Calculations on Ba2Ti3Nb4O18 (space group P21/c) with an optimally tuned hybrid (PBE-based) yield a tuned short-range Fock exchange fraction α of 21.9 % and a spread Ω of the Wannier function used in the optimal tuning of 1.12 Å².
With DFT-r2SCAN, we obtain for Fe9ZrHf2 (space group R-3m, no. 166) a mass per unit volume of 9.42 g/cm^3, an E_compound − E_competing phases of 25 meV atom⁻¹, a cohesive energy of 5.21 eV/atom and a DOS at EF of 0.39 per eV per atom.
With DFT-r2SCAN, we obtain for the (2 1 1) face of SrMnO3 (strontium manganite) (space group Pm-3m, no. 221) (remark: on (211), with the saddle 0.25 eV below the gas) a r2SCAN activation energy for NH3 dissociation from the gas phase of 0.00 eV.
Calculations on TlIn7Te4Se16 (space group I-4) with r2SCAN+rVV10 yield a bulk modulus of 25 GPa.
With DFT-PBEsol, we obtain for AlPtMgLi(2 1 0) (space group F-43m, no. 216) a surface energy γ of 1.34 J m⁻².
With DFT-r2SCAN, we obtain for an interstitial Al atom in NbTi3C (space group C2/m, no. 12) a M_tot(host cell + one Al atom) − M_tot(host cell) of 0.00 μ_B.
With DFT-r2SCAN, we obtain for ZrNi4In (space group F-43m) a net spin moment of 0.04 μB/atom.
With DFT-HSE06, we obtain for CuYSrTe3 (space group Cmcm, no. 63) a formation energy of -1.43 eV/atom.
With DFT-r2SCAN, we obtain for ordered AgGa0.5Al0.5O2 (space group P-3m1, no. 164) (temperature: 300, carriers: holes, doping: 19) an AMSET-calculated p-type mobility at room temperature along the axis with the second-highest mobility of 12 cm² V⁻¹ s⁻¹, a relative contribution of polar optical phonons to hole scattering in the pure crystal at room temperature of 50 %, a hole POP scattering rate at room temperature (undoped crystal) of 41.4 per ps, a μh (p = 10¹⁹ cm⁻³, 300 K, AMSET) of 7 cm² V⁻¹ s⁻¹, a hole conductivity σp from AMSET (10¹⁹ holes/cm³, 300 K) of 11 S/cm and a (S²σ)_max for hole doping along the highest-PF axis (AMSET, T = 300 K) of 83.4 μW/(cm K²).
With DFT-r2SCAN, we obtain for CoNi8 (space group P-3m1) a net spin moment of 0.85 μB/atom.
Calculations on ordered In0.25Al0.75N (space group Cm, no. 8) with DFT-HSE06 yield a calculated lowest direct bandgap of 3.50 eV.
Calculations on ordered Hf2In2.5Al0.5 (space group P4/m, no. 83) with r2SCAN+rVV10 yield a mass per unit volume of 10.55 g/cm^3, an E_compound − E_competing phases of 25 meV atom⁻¹, a cohesive energy of 4.66 eV/atom and a DOS at EF of 0.46 per eV per atom.
Calculations on GeAs2 (germanium diarsenide) (space group Pbam, no. 55) with DFT-r2SCAN yield an ε∞ (r2SCAN) of 12.07.
Calculations on TaYGe(0 0 1) (space group P4/nmm, no. 129) with RPA, on RPBE's structures yield a CO adsorption energy (RPA) of -1.06 eV.
With DFT-r2SCAN, we obtain for a neutral vacant N site in Ta3HfN6 (space group P2_1/m, no. 11) a total magnetic moment change ΔM upon vacancy formation of 0.00 μ_B.
Calculations on GaCo3Nb2(11-23) (space group P6_3/mmc, no. 194) with DFT-r2SCAN yield a surface energy γ of 2.58 J m⁻².
With G0W0@r2SCAN, we obtain for M-type LuTaO4 (space group C2/c) (start: r²SCAN) a G0W0-corrected r2SCAN minimum direct band gap of 6.49 eV and a lowest direct bandgap relative to the fundamental bandgap (one-shot GW from r2SCAN) of 0.14 eV.
With DFT-r2SCAN, we obtain for ordered Ba0.875Ca0.125WN3(-1 1 1) (space group P1, no. 1) (remark: may be polar) a surface energy γ of 0.59 J m⁻².
Calculations on Ru replacing Cd in Ga4CdP4S (space group R3m, no. 160) with the study of a defect in HSE06 (with r2SCAN's lattice and size correction) yield a HSE06 donor charge transition level below the conduction band minimum of 1.74 eV, a HSE06 defect acceptor level above the VBM of 1.13 eV and a deepest defect energy level above the VBM or below the CBM, whichever is closer (DFT-HSE06) of 1.13 eV.
Calculations on Cu3Ni4Hf2 (space group C2/m, no. 12) with DFT-r2SCAN yield a bulk modulus of 181 GPa.
With r2SCAN, against HSE06's band edges, we obtain for Ag on Be's site in BeSnP2 (space group I-42d) a depth of the donor charge transition level from the CBM of 1.56 eV, an energy of the defect's acceptor level (E_VBM = 0) of 0.60 eV and an ionisation energy of the defect's deepest level with respect to the closer band edge of 0.60 eV.
With DFT-r2SCAN, we obtain for Ca2SnO4 (calcium orthostannate) (space group Pbca, no. 61) a G-modulus of 60 GPa and a Young's modulus of 157 GPa.
With r2SCAN+rVV10, we obtain for V2Ti2C3(2 0 1) (space group C2/m, no. 12) a surface energy γ of 2.81 J m⁻².
With DFT-HSE06, we obtain for ordered AgIn0.5Ga0.5Se2 (space group I-4, no. 82) a calculated lowest direct bandgap of 1.19 eV and a calculated band gap including spin-orbit coupling of 1.12 eV. As measured, AgIn0.5Ga0.5Se2 (alloy, I-42d) has a band gap of 1.4 eV (optical transmission edge).